* BaPtRuGe2 (I-4m2): DFT-r2SCAN density of states within about 0.4 eV of the Fermi level 0.301 states/eV per atom
* Ir4CoPtNi2 (P-4m2), m/n superlattice, m = 2, n = 2: DFT-HSE06 density of states within about 0.4 eV of the Fermi level 0.755 states/eV per atom
* MgCdCo2Ni2In2 (P-4m2), 1 + 1 superlattice: HISS density of states within about 0.4 eV of the Fermi level 0.262 states/eV per atom, spin polarisation near the Fermi level -4.93 %, largest spin moment on one atom 1.871 μB
* PtSeS (P3m1): rev-vdW-DF2 density of states within about 0.4 eV of the Fermi level 0.240 states/eV per atom
* Ni2BC (Amm2), m/n superlattice, m = 3, n = 3: DFT-PBEsol density of states within about 0.4 eV of the Fermi level 0.468 states/eV per atom
* Ti2Cd (I4/mmm): DFT (LDA) density of states within about 0.4 eV of the Fermi level 0.799 states/eV per atom
* SrCaPd2Ga (C2), 1 + 1 superlattice: HSEsol density of states within about 0.4 eV of the Fermi level 0.394 states/eV per atom
* Ca2MgGa7 (P-4m2): DFT-PBEsol density of states within about 0.4 eV of the Fermi level 0.260 states/eV per atom
* TiTaRuNi3 (R3m): DFT-PBEsol density of states within about 0.4 eV of the Fermi level 1.230 states/eV per atom, highest zone-centre vibration of the computed cell 399.9 cm⁻¹
* Cd4CoCu3 (P4/mmm): DFT (LDA) density of states within about 0.4 eV of the Fermi level 0.532 states/eV per atom, spin polarisation near the Fermi level -21.01 %, shear modulus (Hill average) 32.13 GPa, Young's modulus (Hill average) 89.16 GPa, elastic constant C11 213.0 GPa, elastic constant C12 53.82 GPa
* ZnSnTe2 (P-3m1), m/n superlattice, m = 3, n = 3: DFT-PBEsol density of states within about 0.4 eV of the Fermi level 0.257 states/eV per atom
* TaFeNi2 (P4/mmm): DFT (LDA) density of states within about 0.4 eV of the Fermi level 0.924 states/eV per atom, spin polarisation near the Fermi level -21.68 %, largest spin moment on one atom 0.418 μB, magnetocrystalline anisotropy (positive for an easy axis) 0.006 meV/atom, magnetocrystalline anisotropy per volume (positive for an easy axis) 0.090 MJ/m³, orbital moment of the most magnetic element 0.026 μB
* Co4NiAg (Amm2): rMS-RPBEl density of states within about 0.4 eV of the Fermi level 0.718 states/eV per atom, spin polarisation near the Fermi level -59.81 %, largest spin moment on one atom 1.873 μB
* ordered CaAlGaSn0.5Ge0.5 (Cmmm), m/n superlattice, m = 1, n = 1: DFT (LDA) density of states within about 0.4 eV of the Fermi level 0.436 states/eV per atom
* ZrNiCuAl (P-3m1): r2SCAN+rVV10 density of states within about 0.4 eV of the Fermi level 0.484 states/eV per atom
* Ir4Co3Ni3 (Pmmn), m/n superlattice, m = 2, n = 2: DFT-r2SCAN density of states within about 0.4 eV of the Fermi level 1.130 states/eV per atom, spin polarisation near the Fermi level -15.51 %, largest spin moment on one atom 1.962 μB
* Zr4FeCo (I422): DFT-r2SCAN density of states within about 0.4 eV of the Fermi level 0.941 states/eV per atom
* LaSc2Si (Cmcm): DFT-r2SCAN density of states within about 0.4 eV of the Fermi level 1.210 states/eV per atom
* ZrTaC2 (P-3m1), 3 + 3 superlattice: DFT-PBEsol density of states within about 0.4 eV of the Fermi level 0.256 states/eV per atom, shear modulus (Hill average) 206.5 GPa, Young's modulus (Hill average) 499.6 GPa, Poisson's ratio (Hill average) 0.210, longitudinal speed of sound in a polycrystal 7.336 km/s, transverse speed of sound in a polycrystal 4.447 km/s
* ordered Hf0.5Zr0.5Ge (P2_1/m), m/n superlattice, m = 4, n = 4: DFT-HSE06 density of states within about 0.4 eV of the Fermi level 0.220 states/eV per atom
* MgTaPt2 (P4/mmm): TPSS density of states within about 0.4 eV of the Fermi level 0.432 states/eV per atom
* NbWC2 (Pmm2), 3 + 3 superlattice: DFT-PBEsol density of states within about 0.4 eV of the Fermi level 0.520 states/eV per atom
* Nb6GeSb (Pm-3), m/n superlattice, m = 1, n = 1: DFT-HSE06 density of states within about 0.4 eV of the Fermi level 0.837 states/eV per atom
* FePtCo2Mn4Pd4 (P1), m/n superlattice, m = 4, n = 4: DFT-r2SCAN density of states within about 0.4 eV of the Fermi level 0.606 states/eV per atom, spin polarisation near the Fermi level -45.04 %, largest spin moment on one atom 4.004 μB
* Hf2CuPd (P4mm), 1 + 1 superlattice: MN12-SX density of states within about 0.4 eV of the Fermi level 0.402 states/eV per atom
* Hf2Sn (I4/mmm): DFT (LDA) density of states within about 0.4 eV of the Fermi level 0.640 states/eV per atom
* Ti3Sn (Pm-3m): TM density of states within about 0.4 eV of the Fermi level 1.464 states/eV per atom
* hafnium ditelluride (HfTe2) (P6_3mc): DFT-HSE06 density of states within about 0.4 eV of the Fermi level 0.200 states/eV per atom
* ordered ZrTaPt2Si0.5Ge1.5 (Pm), m/n superlattice, m = 1, n = 1: DFT-r2SCAN density of states within about 0.4 eV of the Fermi level 0.455 states/eV per atom
* ε-triiron nitride: DFT-PBEsol density of states within about 0.4 eV of the Fermi level 0.913 states/eV per atom, spin polarisation near the Fermi level -37.39 %, largest spin moment on one atom 1.960 μB [experiment: ordered moment = 2.2 μB (powder, for Fe, 4.2 K, time-of-flight neutron diffraction)]
* Zr2NbVC2N2 (Pmm2), m/n superlattice, m = 1, n = 1: DFT (LDA) density of states within about 0.4 eV of the Fermi level 0.419 states/eV per atom
* Nb2Co2Ga (P4/mbm): DFT-r2SCAN density of states within about 0.4 eV of the Fermi level 0.593 states/eV per atom